When NiBe3Al2 [Cmcm] is calculated with r2SCAN meta-GGA, the formation energy from the elements is -0.30 eV per atom. We ran r2SCAN+rVV10 on LiBO2 [C2/c] and found that its density ρ is 2.44 g/cc, its ΔE vs. competing phases is 52 meV/atom and its energy of cohesion is 5.96 eV per atom. Experiment gives LiBO2 (P21/c) a density of 2.18 g/cm³. We ran r2SCAN meta-GGA on monoclinic CaV2O6 (calcium metavanadate) [C2/m, #12] and found that its density ρ is 3.10 g/cc, its ΔE vs. competing phases is -15 meV/atom and its energy of cohesion is 5.98 eV per atom. We ran r2SCAN meta-GGA on orthorhombic LiCu5Si2 [Amm2, #38] and found that its formation energy from the elements is -0.09 eV per atom. We ran DFT-LDA on NiAs-type molybdenum mononitride [P6_3/mmc, #194] and found that its cell volume per atom is 9.6 A^3/atom. As measured, MoN (P63mc) has a volume of 10.01 Å³/atom (diffraction). When Zr6CoAl2 [P-62m] is calculated with r2SCAN meta-GGA, the cell volume per atom is 20.2 A^3/atom. When ilmenite-type MgGeO3 [R-3] is calculated with PBE0, the net magnetization is 0.00 Bohr magnetons per atom. When monoclinic CaFeMo2O8 [P2, #3] is calculated with r2SCAN+U, the density ρ is 4.78 g/cc. When NaScTi2O6 [R3] is calculated with r2SCAN meta-GGA, the cell volume per atom is 11.1 A^3/atom. We ran DD-r2SCANH on KCl (potassium chloride) and found that its DD-r²SCANH Eg(min. direct) − Eg(fundamental) is 0.00 eV. We ran r2SCAN+U+rVV10 on FeO(OH)·H2O [P21] and found that its density ρ is 3.44 g/cc and its ΔE vs. competing phases is 42 meV/atom. In experiments on Fe(OH)3 (monoclinic), the density is 3.12 g/cm³ (298 K). We ran r2SCAN+U on Na2FeIO6 [P21/c] and found that its formation energy from the elements is -1.29 eV per atom.